{"formula": "Y3ScO6", "sg": "R-3", "case": "+2% uniaxial strain along [11-20], other dimensions held", "xc": "optB88-vdW", "computed band gap [eV]": 4.54}
{"formula": "WRu₂Ni", "sg": "P4/mmm, No. 123", "xc": "optB86b-vdW", "elastic Debye temperature [K]": 467.2}
{"formula": "NbAu₅", "sg": "Cmmm, No. 65", "xc": "r2SCAN", "lattice constant a [Å]": 4.386, "lattice constant b [Å]": 12.05, "lattice constant c [Å]": 4.006, "density [g/cm³]": 16.91, "mean distance to the nearest neighbour [Å]": 2.810, "shortest distance from Au to its first shell of neighbours [Å]": 2.808}
{"formula": "CuNi3Al4", "sg": "Cmmm", "xc": "r2SCAN", "density [g/cm³]": 6.013, "mean distance to the nearest neighbour [Å]": 2.487, "lattice constant a [Å]": 5.744, "lattice constant b [Å]": 11.54, "lattice constant c [Å]": 2.895, "mean distance from the Cu site to its 14 nearest neighbours [Å]": 2.682}
{"formula": "PbHfO₃", "sg": "P2₁/m, No. 11", "xc": "r2SCAN", "formation energy [eV per atom]": -2.74}
{"formula": "ordered Mg₀.₅Cd₀.₅PbP₂", "sg": "I-4, No. 82", "xc": "r2SCAN", "lowest optical phonon at the zone centre (negative if imaginary) [cm⁻¹]": 55.78, "mean lattice thermal conductivity at 300 K [W/(m K)]": 12.12, "lattice thermal conductivity across the c axis at 300 K [W/(m K)]": 12.04, "lattice thermal conductivity along the c axis at 300 K [W/(m K)]": 12.28, "mean lattice thermal conductivity at 300 K with a single isotope of each element [W/(m K)]": 12.34}
{"formula": "CaCu₃", "sg": "R-3m, No. 166", "xc": "HSE06", "density of states within about 0.2 eV of the Fermi level [states/eV per atom]": 0.329, "mean Fermi velocity [10⁵ m/s]": 9.211}
{"formula": "Sc₄Te₃SeS₃", "sg": "C2, No. 5", "xc": "r2SCAN", "volume [Å³ per atom]": 24.3}
{"formula": "Cd₃Hg₃S₂Se₄", "sg": "P1, No. 1", "xc": "PBEsol", "shear modulus (Hill average) [GPa]": 15.15, "Young's modulus (Hill average) [GPa]": 41.59, "highest zone-centre vibration of the computed cell [cm⁻¹]": 269.6, "energy of mixing from Cd3SSe2 and Hg3SSe2 in the Cc structure [meV/atom]": 1.020, "Poisson's ratio (Hill average)": 0.373, "longitudinal speed of sound in a polycrystal [km/s]": 3.340}
{"formula": "hexagonal MnPtGa", "xc": "optB88-vdW", "magnetic moment [μB per atom]": 1.18, "lab value": "net moment = 1.1 μB/atom (saturated by a field of about 0.5 T along c, from 2 to 50 K, by magnetometry, on a single crystal)"}
{"formula": "CuPt₃Al₈", "sg": "Pm-3m, No. 221", "xc": "r2SCAN", "computed band gap [eV]": 0.00}
{"formula": "TiNiAl₂", "sg": "Cmcm, No. 63", "xc": "N12", "formation energy [eV per atom]": -0.54}
{"formula": "Sc₂Al₃AgSe₈", "sg": "Imm2, No. 44", "xc": "PET-MAD-S 1.6 (machine-learned potential)", "shear modulus (Hill average) [GPa]": 21.40, "Young's modulus (Hill average) [GPa]": 57.91, "highest zone-centre vibration of the computed cell [cm⁻¹]": 346.7, "energy of mixing from Sc5AgSe8 and Al5AgSe8 in the F-43m structure [meV/atom]": 16.31, "Poisson's ratio (Hill average)": 0.353, "longitudinal speed of sound in a polycrystal [km/s]": 4.498}
{"formula": "Ti₆O", "sg": "P-31m, No. 162", "case": "uniaxial strain ε = +2% along [11-20]", "xc": "PBEsol", "volume [Å³ per atom]": 14.9, "lab value": "unstrained Ti6O (P-31m): volume = 15.43 Å³/atom (diffraction)"}
{"formula": "NbRuCo₂", "sg": "P4/mmm, No. 123", "case": "in the unit cell of VRuCo₂", "xc": "PBEsol", "mean distance to the nearest neighbour [Å]": 2.514, "mean distance from the Nb site to its 12 nearest neighbours [Å]": 2.526}
{"formula": "Na₅LiO₆", "sg": "R32, No. 155", "xc": "AM05", "hole mass (harmonic mean over directions) [m_e]": 2.913}